First-principles data

[PBEsol] In2GaAlO6 in P-6m2, neutral Al-on-In antisite, 30-atom cell: calculated widest gap near the Fermi level = 1.776 eV, calculated gap between filled and empty levels = 1.776 eV
[r2SCAN] AlF3 in Pm-3m: calculated widest gap near the Fermi level = 8.369 eV, calculated gap between filled and empty levels = 8.369 eV [lab value: AlF3 (R-3c): band gap 11.0 eV (approximate value)]
[HSE06] AlN (aluminium nitride), Ge on the Al site (GeAl), 1 out of 18: calculated widest gap near the Fermi level = 3.646 eV, calculated gap between filled and empty levels = 0.670 eV, net spin moment of the cell = 0.981 μB, largest spin moment on one atom = 0.220 μB [lab value: undoped AlN (wurtzite, P63mc): band gap 6.0 eV (300 K)]
[PBEsol] Ga4Al2P3As3 in P1, neutral Ga-on-Al antisite (GaAl) (next to 1 As and 3 P), simulation box of 36 atoms: calculated widest gap near the Fermi level = 1.219 eV, calculated gap between filled and empty levels = 1.219 eV
[PBE] Ga4As3P in P-43m, Si on the P site (SiP), 1 out of 4: calculated widest gap near the Fermi level = 0.467 eV, calculated gap between filled and empty levels = 0.000 eV [lab value: Ga4As3P (alloy, F-43m): band gap 1.72 eV (film, photoluminescence)]
[HSE06@PBE] LiNaC2 in Imm2, Be on the Li site (BeLi), 1 out of 8: calculated widest gap near the Fermi level = 3.161 eV, calculated gap between filled and empty levels = 0.614 eV, net spin moment of the cell = 0.996 μB, largest spin moment on one atom = 0.067 μB
[HSE06] zincblende titanium(IV) carbide in F-43m, N on the C site (NC), x_N = 25%: calculated widest gap near the Fermi level = 0.817 eV, calculated gap between filled and empty levels = 0.000 eV
[HSE06@PBE] MoSeTe in Cm, neutral Te vacancy (VTe) (site 1 of 4), simulation box of 24 atoms: calculated widest gap near the Fermi level = 0.779 eV, calculated gap between filled and empty levels = 0.779 eV